## CsMgBiBr6 (space group P-31c)
DD-RSH-CAM results
calculated smallest direct gap: 5.834 eV

## C<sub>4</sub>H<sub>8</sub>N<sub>2</sub>O<sub>2</sub>S (space group P-1, #2)
EV93 results
calculated band gap: 2.66 eV

## Ca<sub>2</sub>NiO<sub>4</sub> (space group I4/mmm, #139), ferromagnetically ordered
r2SCAN results
formation energy: -2.26 eV/atom

## BaPdRhGe<sub>2</sub> (space group F222, #22), F222 configuration
MACE-MPA-0 (machine-learned potential) results
elastic Debye temperature: 216.9 K

## Nb<sub>6</sub>FeRu (space group Pm-3, #200)
r2SCAN results
density of states within about 0.2 eV of the Fermi level: 0.703 states/eV per atom
shear modulus (Hill average): 75.05 GPa
Young's modulus (Hill average): 201.4 GPa
elastic constant C11: 378.1 GPa
elastic constant C12: 129.8 GPa
elastic constant C44: 52.93 GPa

## TiTaPt<sub>2</sub>AlCu<sub>3</sub> (space group Pmm2, #25), biaxial ε<sub>∥</sub> = -2%, (001) plane
r2SCAN results
longest distance from Al to its first shell of neighbours: 2.823 Å
strain normal to the (001) plane: 3.078 %

## Gd3AsO7 (space group C2221)
PBEsol results
formation energy: -2.96 eV/atom

## PtAuPb<sub>2</sub> (space group P-3m1, #164)
PBEsol results
calculated band gap: 0.00 eV

## TiNi<sub>4</sub>Au (space group F-43m, #216), P = 7.5 GPa
EAM (force field) results
volume: 12.4 Å³/atom

## In<sub>2</sub>AlP<sub>2</sub>As (space group Cm, #8), using the In<sub>2</sub>GaP<sub>2</sub>As cell parameters
PBEsol results
calculated smallest direct gap: 0.874 eV

## Sc<sub>3</sub>Te<sub>4</sub> (space group C2/m, #12)
PET-OMat-S (machine-learned potential) results
remark: without LO-TO splitting
highest zone-center phonon frequency: 256 cm-1

## rhombohedral Sr2AsBr (space group R-3m, rhombohedral)
AFQMC results
cohesive energy: 3.700 eV/atom

## Sn2BO3Br (space group P321)
DD-r2SCANH results
calculated band gap: 3.89 eV

## Pb<sub>2</sub>ScBiO<sub>6</sub> (space group R-3, #148), -0.75% uniaxial strain parallel to [0001]
r2SCAN results
mean electron effective mass: 0.55 m_e

## carbon disulfide (space group R-3m, #166)
DD-r2SCANH results
calculated smallest direct gap: 5.846 eV

## AgCN (space group R3m)
r2SCAN+rVV10 results
mean electron effective mass: 0.57 m_e

## C2I4O2Pt2 (space group C2/c)
r2SCAN+rVV10 results
volume: 28.2 Å³/atom

## CaZn3In (space group I4mm)
LDA results
density of states within about 0.2 eV of the Fermi level: 0.425 states/eV per atom

## CuMnO<sub>2</sub> (space group R-3m, #166)
vdW-DF-C09 results
density of states within about 0.2 eV of the Fermi level: 0.438 states/eV per atom
mean Fermi velocity: 1.954 10⁵ m/s
spin polarisation near the Fermi level: 98.02 %
largest spin moment on one atom: 3.735 μB
experiment: CuMnO2 (triclinic low-temperature crednerite (C-1 setting), P-1): ordered moment = 3.03 μB (for Mn, 4 K, neutron powder diffraction)

## In4NAs3 (space group P3m1)
r2SCAN+rVV10 results
volume: 24.7 Å³/atom

## CuNbO<sub>3</sub> (space group C2/m, #12), +1% uniaxial strain parallel to [001]
PBEsol results
energy relative to the unstrained cell: 0.070 meV/atom
uniaxial stress, positive in tension: 0.776 GPa

## MgTi<sub>2</sub>C (space group R3m, #160)
PBEsol results
remark: without LO-TO splitting
highest zone-center phonon frequency: 656 cm-1

## ZrNiAs (space group Cmcm, #63), biaxial ε<sub>∥</sub> = +1.6%, (001) plane
HSE06+D3(BJ) results
calculated band gap: 0.00 eV

## ordered AuAlS<sub>1.5</sub>Te<sub>0.5</sub> (space group C2, #5)
HSE06 results
remark: doubtful: two programs disagree under PBEsol
volume: 23.5 Å³/atom

## V<sub>5</sub>Pd (space group P4/mmm, #123)
PET-OMAD-S (machine-learned potential) results
formation energy: -0.10 eV/atom

## OsGa<sub>2</sub> (space group Fddd, #70)
PET-OMAD-S (machine-learned potential) results
bulk modulus: 181 GPa

## Zr<sub>4</sub>Pt<sub>7</sub>Ge<sub>6</sub> (space group Im-3m, #229), P = 2.5 GPa
LAK results
density of states within about 0.4 eV of the Fermi level: 0.693 states/eV per atom

## WIr<sub>3</sub> (space group Pm-3m, #221)
LDA results
volume: 14.1 Å³/atom
experiment: WIr3 (P63/mmc): volume = 14.35 Å³/atom (diffraction)

## TaAu<sub>5</sub> (space group P4/mmm, #123), -1.5% uniaxial strain parallel to [100]
OFR2 results
volume: 17.1 Å³/atom

## indium niobate (space group P2/c, #13), [100] axis strained by +1.6%, remaining dimensions unchanged
MACE-MPA-0 (machine-learned potential) results
energy relative to the unstrained cell: 2.319 meV/atom
uniaxial stress, positive in tension: 3.642 GPa

## silver thiophosphate (space group I-42m, #121)
optB88-vdW results
remark: doubtful: it includes the strain energy of another functional's geometry
formation energy: -0.26 eV/atom

## PbHgTe<sub>2</sub> (space group P4/mmm, #123)
PBEsol results
formation energy: -0.03 eV/atom